First-principles data

- Mg2OSe in Pmmn: r²SCAN average volume per atom 15.1 A^3/atom
- Ba4Bi3 in I-43d: r2SCAN+rVV10 average volume per atom 42.5 A^3/atom; vs experiment: volume = 41.94 Å³/atom (diffraction)
- BaMn(CO3)F2 in P63/m: r2SCAN+U average volume per atom 12.9 A^3/atom; vs experiment: volume = 12.95 Å³/atom (diffraction)
- post-perovskite CaPtO3: r²SCAN average volume per atom 11.4 A^3/atom; vs experiment: volume = 11.40 Å³/atom (diffraction)